Computed values

LDA predicts that cubic Cr3Te (space group Fm-3m) has an average volume per atom of 13 Å³/atom.
LDA predicts that tetragonal GaAl3Sb4 (space group P-4m2) (at a pressure of 4 GPa) has a relative change in volume ΔV/V0 of -5.999 %.
HSE06@PBE gives Mg6O5S (space group P2/m) (-0.75% uniaxial strain along [010]) a calculated bandgap energy of 3.1 eV.
PBE+U predicts that cubic Eu4Ir7As6 (space group Im-3m) has a largest local spin magnetic moment μ_spin of 6.650 μ_B.
PET-OMat-S+D3(BJ) (machine-learned potential) gives trigonal In3GaSe2S2 (space group P3m1) (biaxially strained by -1% in the (0001) plane) a strain energy Es of 1.478 meV per atom and a mean in-plane normal stress in the tension-positive convention of -0.909 GPa.
vdW-DF-C09 gives monoclinic NbWN2Cl2 (space group Cm) (biaxially strained by -2.4% in the (100) plane) an average DOS within approximately ±0.2 eV of the Fermi level of 0.326 states/eV per atom, a strain energy Es of 22.46 meV per atom and a mean in-plane normal stress in the tension-positive convention of -10.69 GPa.
PBE gives monoclinic CoPtGeSi (space group Pm) a lattice parameter along the a axis of 5.367 Å, a unit-cell parameter b of 3.528 Å, a c of 6.062 Å, a volumetric mass density of 10.26 g/cm3, a mean distance to the closest neighbouring atom of 2.384 Å and a lattice parameter β (conventional cell) of 90.63 deg.
rev-vdW-DF2 gives orthorhombic NbW2ReS8 (space group Pmm2) a calculated bandgap energy of 0.0 eV.
PBE gives a sheet of HfReS2Se2 (on the lattice of MoReS2Se2) a calculated bandgap energy of 0.0 eV.
PBEsol predicts that alpha-NaN3 (at a pressure of 3 GPa) has a lattice parameter along the a axis of 5.786 Å, a unit-cell parameter b of 3.547 Å, a c of 5.010 Å, a volumetric mass density of 2.140 g/cm3, a mean distance to the closest neighbouring atom of 1.479 Å and a shortest Na–neighbor distance in the first coordination shell of 2.377 Å. As measured, NaN3 (C2/m) has a = 6.211, b = 3.658, c = 5.323 Å (on the paper's own axes). As measured, NaN3 (hexagonal, R-3m) at ambient pressure has a density of 1.846 g/cm³ (293 K).
PBEsol predicts that In6TeO12 (space group R-3) has a volumetric mass density of 7.132 g/cm3, a mean distance to the closest neighbouring atom of 2.033 Å, a lattice parameter along the a axis of 9.485 Å, a c of 9.042 Å and a mean bond length between the Te site and its 6 nearest neighbours of 1.949 Å. In the lab, it shows a = 9.441, c = 8.994 Å (powder, cell quoted from ICSD 245526).
Stillinger-Weber (force field) predicts that CdZnSSe (space group Pmm2) (+2.25% biaxial strain in the (100) plane, other dimensions held) (remark: without LO-TO splitting) has a highest phonon wavenumber at q = 0 (without LO–TO splitting) of 415 1/cm.
PBE gives MgZnO2 (space group P3m1) (P3m1 order with 50% unlike pairs) an energy relative to the P3m1 ordering with 38% unlike pairs of -2.053 meV per atom.
BLYP+D3 predicts that orthorhombic CsCuCl3 (space group C222_1) has an average volume per atom of 29 Å³/atom. Experiment gives CsCuCl3 (P6122) a volume of 26.94 Å³/atom (diffraction).
PBEsol gives orthorhombic PbSrTi2O6 (space group Amm2) a volumetric mass density of 6.698 g/cm3, a mean distance to the closest neighbouring atom of 2.015 Å, a lattice parameter along the a axis of 7.787 Å, a unit-cell parameter b of 5.541 Å, a c of 5.591 Å and a mean bond length between the Pb site and its 12 nearest neighbours of 2.808 Å.
r2SCAN predicts that orthorhombic GeO2 (space group C222_1) (remark: doubtful) has a hole conductivity effective mass (directional harmonic mean) of 4.308 mₑ.
r2SCAN gives tetragonal AgSbSe2 (space group P4/mmm) (+1.5% [110] uniaxial strain) a calculated bandgap energy of 0.0 eV. When unstrained AgSbSe2 (Fm-3m) is measured, the band gap is 0.58 eV (298 K).
PW91 gives V2Ir3Cu3 (space group P-4m2) (at 5 GPa) a magnetization M of 0.1 μB/atom.
SevenNet-l3i5 (machine-learned potential) predicts that Bh-ordered CoPt has a lowest optical-branch frequency at the BZ center (negative for an imaginary mode) of 95.77 1/cm.
r2SCAN predicts that trigonal Ca3O2Se (space group P-3m1) has an average volume per atom of 17 Å³/atom.
PBE0@PBE gives trigonal WMoSe4 (space group P-3m1) (biaxially strained by +4.5% in the (0001) plane) a calculated bandgap energy of 1.5 eV. When Mo0.5W0.5Se2 (monolayer, P63/mmc) is measured, the optical gap is 1.57 eV (monolayer, 300 K, photoluminescence).
PET-OMat-S (machine-learned potential) gives TiTaGe2 (space group Cmmm) an average volume per atom of 17 Å³/atom.
optB88-vdW gives ZrTiSi2 (space group Pmn21) (-2% biaxial strain in the (010) plane) an average DOS within approximately ±0.2 eV of the Fermi level of 0.314 states/eV per atom.
PBEsol gives pyrite-type RuS2 (space group Pa-3) (remark: without LO-TO splitting) a highest phonon wavenumber at q = 0 (without LO–TO splitting) of 438 1/cm.
RPBE predicts that face-centered cubic Co has an elastic modulus C12 of 152.0 GPa, an elastic modulus C44 of 131.4 GPa, a largest local spin magnetic moment μ_spin of 1.683 μ_B, a Hill-averaged Poisson ratio of 0.289, an isotropic aggregate VP of 5.957 km s⁻¹ and a vt (polycrystal) of 3.242 km s⁻¹. Measurements on it find a C12 of 160 GPa (298 K), a C44 of 92 GPa (298 K) and a Poisson's ratio of 0.337 (β (fcc), 298 K). Measurements on Co (P63/mmc) find a longitudinal speed of sound of 5.73 km/s (polycrystal) and a transverse speed of sound of 3.049 km/s (298 K). Measurements on Co (cubic close-packed (fcc), nanocrystalline, Fm-3m) find an ordered moment of 1.8 μB (film, 21.6 nm, for Co, 300 K, SQUID magnetometry).
LDA predicts that GaAlO3 (space group R-3) (R-3 order with 62% unlike pairs) (remark: doubtful: it includes the strain energy of another functional's geometry) has a formation energy per atom of -2.9 eV/atom.
PBEsol predicts that B20 RuSi has an average volume per atom of 13 Å³/atom.
r2SCAN+rVV10 gives Li2RhGa (space group F-43m) an average DOS within approximately ±0.2 eV of the Fermi level of 0.310 states/eV per atom and an average Fermi velocity of 8.250 10⁵ m/s.
PBE+D3(BJ) gives rhombohedral W4SeS7 (space group R3m) (biaxially strained by +0.5% in the (0001) plane) an average volume per atom of 18 Å³/atom.
r2SCAN predicts that tetragonal Hf4TiN5 (space group I4/mmm) (+1% biaxial strain parallel to (001), zero out-of-plane strain) has an average DOS within approximately ±0.2 eV of the Fermi level of 0.347 states/eV per atom, a strain energy Es of 4.689 meV per atom and a mean in-plane normal stress in the tension-positive convention of 6.856 GPa.
PBEsol predicts that Zn6TeS2Se3 (space group C2) has a lattice parameter along the a axis of 12.55 Å, a unit-cell parameter b of 5.609 Å, a c of 7.947 Å, a volumetric mass density of 5.135 g/cm3, a mean distance to the closest neighbouring atom of 2.380 Å and a lattice parameter β (conventional cell) of 108.4 deg.
r2SCAN gives cubic Zr3Cu (space group Pm-3m) (-0.5% [111] uniaxial strain) an average DOS within approximately ±0.2 eV of the Fermi level of 1.221 states/eV per atom, an average Fermi velocity of 2.809 10⁵ m/s, a strain energy Es of 0.101 meV per atom and an applied uniaxial stress (σ > 0 for tension) of -0.311 GPa.